r²SCAN gives the Hf(Ti) defect (14-fold site) in Ti2Pt2Cu2InAl (P-4m2, #115) (1-in-8 replacement) a density of states within about 0.4 eV of the Fermi level of 0.397 states/eV per atom.
r2SCAN+SOC predicts that C40 TiSi2 (P6222) has a density of states within about 0.4 eV of the Fermi level of 0.393 states/eV per atom.
PBEsol+D3(BJ) predicts that the (010) surface plane of Ge3Se4 (C2/m, #12) (7.4 Å thick) has an electron affinity of 4.61 eV.
MS1 predicts that the (11-20) surface plane of SrPtO3 (R-3, #148) (11.1 Å thick) (remark: doubtful: it includes the strain energy of another functional's geometry) has a surface energy of 0.94 J/m².
LDA gives ZrAgAl (Cmcm, #63) (remark: doubtful: it includes the strain energy of another functional's geometry) a formation energy of -0.31 eV per atom.
GAM gives Bi substituting for Cu (4-fold site) in α-Cu3V2O8 (P-1) (1 in 6) (remark: doubtful: it includes the strain energy of another functional's geometry) a substitution energy of -2.24 eV.
r²SCAN predicts that the neutral V(Te) defect (next to 6 Sb) in a sheet of GeSb2Te4 (GST124) (supercell size: 28 atoms) has a height between the outermost atoms of 11.09 Å, a mean outward shift of the defect site's first shell of neighbours of -0.144 Å and a largest shift of a host atom of 0.346 Å.
GGA-PBEsol predicts that the Co(Ge) defect in L12 Fe3Ge (1-in-8 replacement) (remark: doubtful) has a net spin moment of the cell of 53.8 μB.
HSE06 gives the Bi(Te) defect (site 4 of 6) in BeHg2Te3 (P3m1, #156) (1-in-24 replacement) (remark: doubtful) a net spin moment of the cell of 0.000 μB and a largest spin moment on one atom of 0.000 μB.
TM predicts that the (100) surface of BaAgGaGe2 (I-4m2) (9.2 Å film) has a density of states within about 0.2 eV of the Fermi level of 0.415 states/eV per atom.
HSE06 predicts that Ti3Rh2NiGaAl2 (Amm2) (remark: doubtful: the average over energy may be far from the value at the Fermi level itself, and can even change the other way) has a density of states within about 0.4 eV of the Fermi level of 0.212 states/eV per atom.
r2SCAN+rVV10 gives the (110) surface of Sc2CrF8 (C2/m) (10.2 Å film) a net magnetic moment of 0.36 μB per atom.
GGA-PBEsol predicts that the P(Se) defect (next to 3 In) in In4SnSe8 (R3m, #160) (1-in-16 replacement) has a density of states within about 0.4 eV of the Fermi level of 0.332 states/eV per atom.
r²SCAN gives the Mn(Ni) defect in MgScNi4 (F-43m, #216) (1-in-16 replacement) a density of states within about 0.4 eV of the Fermi level of 0.719 states/eV per atom, a spin polarisation near the Fermi level of -10.79 %, a net spin moment of the cell of 5.016 μB and a largest spin moment on one atom of 3.410 μB.
MACE-MPA-0 (machine-learned potential) predicts that La2Yb2Se5S (Cm, #8) (remark: doubtful: it relaxed to a cell whose proportions differ from the given one's by over 8%) has a formation energy of -1.76 eV per atom.
TM predicts that WN2 (tungsten dinitride) (Fm-3m, #225) has a volume of 9.9 Å³ per atom. As measured, WN2 (R-3m) has a volume of 13.18 Å³/atom (diffraction).
r²SCAN predicts that Co3RhPt2Al8 (Cm, #8) has a mean distance from Co to its 11 nearest neighbours of 2.589 Å and a mean distance from Rh to its 11 nearest neighbours of 2.639 Å.
HSE06 predicts that InAl4P2Sb3 (Cm, #8) has a density of 4.110 g/cm³, a mean distance to the nearest neighbour of 2.511 Å, a lattice constant a of 13.87 Å, a lattice constant b of 4.207 Å, a lattice constant c of 10.33 Å and a β of the conventional cell of 119.4 °.
HISS predicts that HfTiRh6 (P4/mmm) has a density of states within about 0.4 eV of the Fermi level of 0.510 states/eV per atom.
GGA-PBEsol gives the Ag(In) defect in wolframite-type indium vanadate (1-in-4 replacement) a substitution energy of 4.91 eV.
PET-OMat-S (machine-learned potential) predicts that Li6Ce2Bi3As (Cm, #8) has a transverse speed of sound in a polycrystal of 2.097 km/s and an elastic Debye temperature of 243.3 K.
r²SCAN predicts that the (11-20) surface plane of RbNaTlBi (R3m, #160) (5.3 Å thick) has a calculated band gap of 0.84 eV.
PET-OMat-S (machine-learned potential) gives orthorhombic nickel germanide a volume of 13.6 Å³ per atom. Measurements on NiGe (Pnma) find a volume of 13.40 Å³/atom (diffraction).
r²SCAN predicts that the Ta(Ti) defect in Ti2Ni2Ag (P4/mbm, #127) (1-in-12 replacement) has a substitution energy of 0.65 eV.
HSE12 predicts that the (001) surface plane of tetragonal yttrium niobate (I4_1/a, #88) (10.9 Å thick) has a calculated smallest direct gap of 6.017 eV. Experimentally, bulk YNbO4 (C2/c) has a band gap of 4.1 eV (powder, absorption edge and luminescence excitation).
r2SCAN+SOC predicts that the neutral V(Ta) defect (site 1 of 3) in TiTa3Mo4 (P4/mmm, #123) (32-atom supercell, referenced to the pure elements) (remark: doubtful: it includes the strain energy of another functional's geometry) has a formation energy of 4.30 eV.
r²SCAN predicts that Ta4Mo5 (I4/mmm) has a density of states within about 0.2 eV of the Fermi level of 0.582 states/eV per atom.
LDA gives the neutral V(Nb) defect (site 3 of 3) in Nb10Si6C (P-31m, #162) (34-atom supercell, referenced to the pure elements) (remark: doubtful: it includes the strain energy of another functional's geometry) a formation energy of 3.93 eV.
BEEF-vdW predicts that W substituting for Bi in Sc4BiTe2Se (P2/m) (1 in 4) has a density of states within about 0.4 eV of the Fermi level of 0.631 states/eV per atom.
PET-OMat-S (machine-learned potential) predicts that ScTiCo2 (P4/mmm, #123) has a shear modulus (Hill average) of 51.10 GPa, a Young's modulus (Hill average) of 135.5 GPa, an elastic constant C11 of 189.5 GPa, an elastic constant C12 of 89.47 GPa, an elastic constant C13 of 105.3 GPa and an elastic constant C33 of 188.7 GPa.
HSE06 predicts that Ba6HfO8 (Fm-3m, #225) has a volume of 20.6 Å³ per atom.
r²SCAN gives the (110) surface plane of HfCoNiGa (F-43m, #216) (8.5 Å thick) a surface energy of 2.07 J/m².